{"formula": "orthorhombic ordered Mg₀.₅Zn₀.₅SnSb₂", "sg": "P222₁, No. 17", "case": "2 + 2 superlattice", "xc": "DFT (LDA)", "remark": "doubtful: it includes the strain energy of another functional's geometry", "ΔEf [eV per atom]": -0.1}
{"formula": "orthorhombic Fe₂CoNi intermetallic", "sg": "Pmmm, No. 47", "xc": "MEAM (force field)", "remark": "doubtful: it relaxed to a cell whose proportions differ from the given one's by over 8%", "mean atomic volume [Å3/atom]": 11}
{"formula": "GaAlSeS", "case": "sheet, two layers, turned 180°, Se over S", "xc": "rVV10", "remark": "doubtful", "VBM depth below vacuum [eV]": 5.2}
{"formula": "rhombohedral Cs₂LuScTe₄ (cesium lutetium scandium telluride)", "sg": "R-3m, No. 166", "case": "1 + 1 superlattice", "xc": "PET-OMat-S+D3(BJ) (machine-learned potential)", "compression modulus [GPa]": 31}
{"formula": "tetragonal LaPd₂SbAs", "sg": "P4/nmm, No. 129", "xc": "PET-OMat-S (machine-learned potential)", "ΔEf [eV per atom]": -0.9}
{"formula": "tetragonal ordered Cr₂Al₀.₅Ga₀.₅", "sg": "P4/nmm, No. 129", "case": "2 + 2 superlattice", "xc": "DFT (r2SCAN)", "compression modulus [GPa]": 205}
{"formula": "orthorhombic CsAuHgTeSe", "sg": "Aem2, No. 39", "case": "1 + 1 superlattice", "xc": "hybrid DFT (HSE06)", "theoretical density [g/cm^3]": 6.799, "average nearest-neighbor distance ⟨dNN⟩ [angstrom]": 2.774, "lattice parameter b [angstrom]": 7.184, "lattice constant c [angstrom]": 14.40, "average distance between Te and its 3 nearest neighbours [angstrom]": 2.762, "average distance between Se and its 3 nearest neighbours [angstrom]": 2.646}
{"formula": "tetragonal YbPdPtPb intermetallic", "sg": "P4/mmm, No. 123", "case": "3 + 3 superlattice", "xc": "MACE-MPA-0 (machine-learned potential)", "ΔEf [eV per atom]": -0.5}
{"formula": "tetragonal RhAuCd₂In₂ intermetallic", "sg": "P4/mmm, No. 123", "case": "2 + 2 superlattice", "xc": "DFT (r2SCAN)", "ΔEf [eV per atom]": -0.2}
{"formula": "orthorhombic ordered Mg₀.₅Zn₀.₅Se", "sg": "Cmmm, No. 65", "case": "1 + 1 superlattice", "xc": "DFT-PBEsol", "mean atomic volume [Å3/atom]": 25}
{"formula": "Sb₂S₂Te", "case": "2D slab, two layers, turned 180°, S over S", "xc": "r²SCAN+rVV10", "conduction band minimum below the vacuum level [eV]": 4.9}
{"formula": "tetragonal Ta₃Ag intermetallic", "sg": "P4/mmm, No. 123", "xc": "hybrid DFT (HSE06)", "density of states within about 0.4 eV of the Fermi energy [states/eV per atom]": 0.702}
{"formula": "monoclinic CsCu₂Cl₂I", "sg": "P2₁/m, No. 11", "xc": "DFT-PBEsol", "mean atomic volume [Å3/atom]": 28}
{"formula": "orthorhombic ordered LiTa₀.₅Nb₀.₅FeSn", "sg": "Pmn2₁, No. 31", "case": "2 + 2 superlattice", "xc": "hybrid DFT (HSE06)", "theoretical bandgap [eV]": 1.3}
{"formula": "TaNbS4", "sg": "P-6m2", "case": "1 + 1 superlattice", "xc": "HSE06+D3(BJ)", "theoretical bandgap [eV]": 0.0}
{"formula": "orthorhombic Sr₄Hg₃Ga intermetallic", "sg": "Pmm2, No. 25", "xc": "HSE03", "theoretical bandgap [eV]": 0.0}
{"formula": "tetragonal Mo₄IrRhCo₂ intermetallic", "sg": "P4/mmm, No. 123", "case": "1 + 1 superlattice", "xc": "r²SCAN+rVV10", "mean atomic volume [Å3/atom]": 14}
{"formula": "CuInSeS", "sg": "Pmm2", "case": "1 + 1 superlattice", "xc": "B1WC", "theoretical bandgap [eV]": 0.8, "measured": "CuInSeS (alloy, I-42d): band gap = 1.2 eV"}
{"formula": "monoclinic TiCoNiAl₂ intermetallic", "sg": "Pc, No. 7", "case": "2 + 2 superlattice", "xc": "DFT-PBEsol", "mean atomic volume [Å3/atom]": 13}
{"formula": "monoclinic ordered Hf₀.₅Zr₀.₅Nb₂N", "sg": "P2₁/m, No. 11", "case": "2 + 2 superlattice", "xc": "DFT (r2SCAN)", "average distance between Hf and its 5 nearest neighbours [angstrom]": 2.277, "average distance between Zr and its 5 nearest neighbours [angstrom]": 2.331}
{"formula": "cubic UCo₄Sn intermetallic", "sg": "F-43m, No. 216", "xc": "hybrid DFT (HSE06)", "remark": "doubtful: it includes the strain energy of another functional's geometry", "ΔEf [eV per atom]": 0.3}
{"formula": "cubic Cr₄CoRh intermetallic", "sg": "F-43m, No. 216", "case": "1 + 1 superlattice", "xc": "PET-OMat-S (machine-learned potential)", "mean atomic volume [Å3/atom]": 12}
{"formula": "tetragonal BaSnN₂ (barium tin nitride)", "sg": "I-42d, No. 122", "xc": "GLLB-SC", "average electron effective mass [m_0]": 0.35}
{"formula": "tetragonal ordered Zr₀.₅Hf₀.₅O₂", "sg": "I4₁/a, No. 88", "xc": "HLE17", "remark": "doubtful: a label or description may not fit the structure that was computed", "50th-percentile optical transition energy [eV]": 8.549}